Simulation summary

SrS3 in Aea2, -1.2% biaxial strain in the (001) plane
functional: r2SCAN
harmonic mean of the directional hole effective masses: 0.756 m₀
ΔE vs. the undeformed cell: 1.396 meV per atom
average in-plane stress (σxx + σyy)/2 (tensile > 0): -0.670 GPa

GaAlSe2 in I4/mcm
functional: LAK
ΔHf: -0.66 eV atom⁻¹

CoNiCu3 in Imm2, +5.4% shear strain between [001] and [010]
functional: r2SCAN
density of electronic states g(E) within roughly 0.2 eV on either side of the Fermi level: 0.523 states/eV per atom
spin polarization around the Fermi energy: -32.38 %
maximum spin magnetic moment on a single atom: 1.960 Bohr magnetons
ΔE vs. the undeformed cell: 10.63 meV per atom
shear stress component: 5.580 GPa

ZnGeTe in P3m1, No. 156
functional: HSE06
calculated band gap Eg: 0.00 eV

NiTi in P-3, No. 147, (0001) in-plane biaxial strain of -1%
functional: MEAM (force field)
V/N: 13.3 Å3/atom
lab value: unstrained NiTi (P-3): volume 13.66 Å³/atom (diffraction)

Fe5Si in P-62m, No. 189
functional: PET-OMat-S (machine-learned potential)
shear modulus (VRH average): 96.65 GPa
Hill-averaged Young's modulus: 226.3 GPa
elastic tensor component C11: 258.5 GPa
elastic tensor component C12: 79.22 GPa
elastic tensor component C13: 23.60 GPa
elastic tensor component C33: 264.0 GPa

C2H6N4Se2 in P2_1/c, No. 14, (001) in-plane biaxial strain of +0.5%
functional: r2SCAN
harmonic mean of the directional hole effective masses: 1.403 m₀

CoPt3Al12 in P4/mmm, No. 123, (001) in-plane biaxial strain of -1.5%
functional: PET-MAD-S 1.6 (machine-learned potential)
V/N: 14.0 Å3/atom

MgY2Ni9 in R3m, No. 160
functional: HSE06
density of electronic states g(E) within roughly 0.4 eV on either side of the Fermi level: 0.267 states/eV per atom
spin polarization around the Fermi energy: 5.18 %
maximum spin magnetic moment on a single atom: 0.678 Bohr magnetons

Pd2CuSn4 in R-3m, No. 166, (11-20) in-plane biaxial strain of +1%
functional: GAM
V/N: 22.7 Å3/atom

Mg2Cd3S3Se2 in R3m, No. 160
functional: HSE06
calculated band gap Eg: 1.95 eV

C2N2Te in Cmce, No. 64
functional: rVV10
V/N: 21.8 Å3/atom